GaAl3Te6 (space group P1) by r²SCAN -> formation enthalpy -0.51 eV per atom
orthorhombic ZnNiSnO$_4$ (space group Imma) by r2SCAN+U -> formation enthalpy -1.70 eV per atom
orthorhombic Hf$_2$Sn$_3$O$_{10}$ (space group Cmmm) by HSE06 -> computed E$_g$ (direct) 3.35 eV, computed band gap with SOC 3.35 eV, ρ$_{calc}$ 7.89 g cm⁻³, energy above the convex hull of competing phases 16 meV atom⁻¹
rhombohedral Mg$_{22}$Ti$_6$O$_{27}$ (space group R$\bar{3}$m) by HSE06 -> computed E$_g$ (direct) 0.41 eV
monoclinic NbIr$_3$Ga$_2$ (space group C2/m) by PBEsol -> B$_0$ 229 GPa
cubic Zr$_3$Sn (space group Pm$\bar{3}$m) by r²SCAN -> V/N 22.3 Å3/atom [lab value: Zr3Sn (Pm-3n): volume = 22.31 Å³/atom (diffraction)]
Sc4AlN3 (space group Pmmn), (109) surface by r²SCAN -> specific surface energy 1.33 J/m²
La2MgTiO6 (space group P21/c) by DD-r2SCANH with spin-orbit coupling -> DD-r²SCANH direct–fundamental gap difference E$_g$,dir − E$_g$ 0.00 eV